compound & space group & case & expt. & method & result \\
\hline
Y2Co3Si5 & C2/c, no. 15 & - & - & PBE & unit-cell parameter a 10.76 Å; unit-cell edge length b 11.41 Å; lattice parameter c 5.505 Å; lattice angle β of the conventional cell 118.7 deg \\
RbKLa2Te4 & C2/m & +1.5% uniaxial strain along [001] & - & PBE & unit-cell parameter a 16.94 Å; unit-cell edge length b 4.721 Å; lattice parameter c 8.328 Å; ρ 4.618 g/cm3; mean NN distance 3.355 Å; minimum first-shell distance around K 3.635 Å \\
LuSF & R-3m, no. 166 & - & a = 3.975, c = 24.629 Å (diffraction); LuSF (hexagonal β, P63/mmc): density = 6.73 g/cm³ (X-ray density) & PBEsol & unit-cell parameter a 3.890 Å; lattice parameter c 24.70 Å; ρ 6.957 g/cm3; mean NN distance 2.470 Å \\
sodium monoxide & Pnma, no. 62 & +3% uniaxial deformation along [100] & unstrained Na2O (Fm-3m): density = 2.36 g/cm³ & PBE & unit-cell parameter a 6.311 Å; unit-cell edge length b 3.735 Å; lattice parameter c 7.080 Å; ρ 2.467 g/cm3; mean NN distance 2.371 Å; minimum first-shell distance around Na 2.357 Å \\
lithium niobite & P63/mmc, no. 194 & - & a = 2.9, c = 10.46 Å (experimental value quoted from earlier work) & PBEsol & unit-cell parameter a 2.891 Å; lattice parameter c 10.39 Å; ρ 5.821 g/cm3; mean NN distance 2.110 Å; minimum first-shell distance around Li 2.105 Å; d_max from Li to its first coordination shell 2.105 Å \\
La2ScAlO6 & P4/mmm, no. 123 & - & - & PBE & unit-cell parameter a 5.541 Å; lattice parameter c 3.989 Å; ρ 6.044 g/cm3; mean NN distance 2.087 Å; minimum first-shell distance around La 2.770 Å; d_max from La to its first coordination shell 2.797 Å \\
Cs3CuF5 & P4/mbm, no. 127 & - & - & r2SCAN & unit-cell parameter a 7.806 Å; lattice parameter c 6.617 Å; ρ 4.590 g/cm3; mean NN distance 2.368 Å; minimum first-shell distance around Cs 2.875 Å; d_max from Cs to its first coordination shell 3.363 Å \\
BaHg2As2 & I4/mmm, no. 139 & +1.2% uniaxial deformation along [110] & - & PBEsol & unit-cell parameter a 4.566 Å; lattice parameter c 12.26 Å; ρ 8.944 g/cm3; mean NN distance 2.897 Å; minimum first-shell distance around Hg 2.876 Å; d_max from Hg to its first coordination shell 3.250 Å \\